DFT results

double perovskite Sr2CoMoO6 (I4/m), substitutional Na impurity at the Sr site (NaSr), site fraction 1/6 by r²SCAN (remark: not the ground state) → largest local spin magnetic moment μ_spin 2.954 Bohr magnetons
TlMnAlF6 (P312), neutral Tl self-interstitial (Tl(i)), 27 atoms per supercell by r²SCAN → largest local spin magnetic moment μ_spin 4.417 Bohr magnetons
RbNa2TaSe4 (I-42m), substitutional Br impurity at the Se site (BrSe), site fraction 1/16 by r²SCAN → largest local spin magnetic moment μ_spin 0.601 Bohr magnetons
CuHgF5 (C2/m) by DFT-LDA → largest local spin magnetic moment μ_spin 0.000 Bohr magnetons
MgMnBi2S4Br2 (C2/m), (010) surface, 7.8 Å film by r²SCAN (remark: not the ground state) → largest local spin magnetic moment μ_spin 4.446 Bohr magnetons
MoVS3Te (P3m1) by HSE → largest local spin magnetic moment μ_spin 1.224 Bohr magnetons
La2Te3MoO12 (Pnma), substitutional Sb impurity at the Te site (SbTe) (6-fold site), site fraction 1/12 by HISS (remark: doubtful: differences from other cells or methods may come from unequal k-meshes, smearings or other settings) → largest local spin magnetic moment μ_spin 0.157 Bohr magnetons
LaCrSe3 (Pnma) by SOGGA → largest local spin magnetic moment μ_spin 2.911 Bohr magnetons
ordered Ba0.75Ca0.25Se (Cmmm), substitutional Sb impurity at the Se site (SbSe) (next to 5 Ba and 1 Ca), site fraction 1/16 by r²SCAN (remark: doubtful) → largest local spin magnetic moment μ_spin 0.529 Bohr magnetons
delafossite silver indium oxide, substitutional Cr impurity at the Ag site (CrAg), 14.3% Cr-doped by r²SCAN (remark: doubtful: differences from other cells or methods may come from unequal k-meshes, smearings or other settings) → largest local spin magnetic moment μ_spin 3.436 Bohr magnetons
α-nickel molybdate by r2SCAN+rVV10 → largest local spin magnetic moment μ_spin 1.654 Bohr magnetons; vs observed: ordered moment 1.45 μB (for Ni, 1.5 K, neutron powder diffraction)
spinel nickel germanate by N12 → largest local spin magnetic moment μ_spin 1.509 Bohr magnetons; vs observed: ordered moment 2.2 μB (cubic, for Ni, 4.2 K)
KNiAu3C6N6 (P312) by r2SCAN+rVV10 → largest local spin magnetic moment μ_spin 1.703 Bohr magnetons
Na2IrF6 (P-31m) by TM → largest local spin magnetic moment μ_spin 0.730 Bohr magnetons
inverse trirutile Cr2WO6 by r²SCAN (remark: not the ground state) → largest local spin magnetic moment μ_spin 2.540 Bohr magnetons; vs observed: ordered moment 2.14 μB (for Cr, 4.2 K)
LiCrSe2 (R-3m), (11-20) slab, 11.0-Å-thick slab by GGA-PBEsol → largest local spin magnetic moment μ_spin 2.960 Bohr magnetons
Co2Pt2NiAl (P4mm), (110) surface, 7.6 Å film by r²SCAN → largest local spin magnetic moment μ_spin 2.287 Bohr magnetons
CdIn2O4 (I41/amd), W substituting for Cd, 1 in 4 by GAM (remark: doubtful: differences from other cells or methods may come from unequal k-meshes, smearings or other settings) → largest local spin magnetic moment μ_spin 0.000 Bohr magnetons
Eu2RuH6 (Fm-3m), (110) slab, 10.4-Å-thick slab by GGA-PBEsol → largest local spin magnetic moment μ_spin 6.733 Bohr magnetons
CoTeMoO6, sheet by TASK → largest local spin magnetic moment μ_spin 2.759 Bohr magnetons
Mg2SiO4 (magnesium orthosilicate) (Cmc2_1), substitutional Na impurity at the Si site (NaSi), site fraction 1/6 by r²SCAN → largest local spin magnetic moment μ_spin 0.631 Bohr magnetons
WV2IrO8 (Imm2) by HISS → largest local spin magnetic moment μ_spin 1.503 Bohr magnetons
KTaO3 (C2/m), neutral O vacancy (site 2 of 3), 30-atom cell by r2SCAN+rVV10 (remark: doubtful: differences from other cells or methods may come from unequal k-meshes, smearings or other settings) → largest local spin magnetic moment μ_spin 0.429 Bohr magnetons
Cu3AgBr2Cl6 (Cm) by r2SCAN+D3(BJ) → largest local spin magnetic moment μ_spin 0.548 Bohr magnetons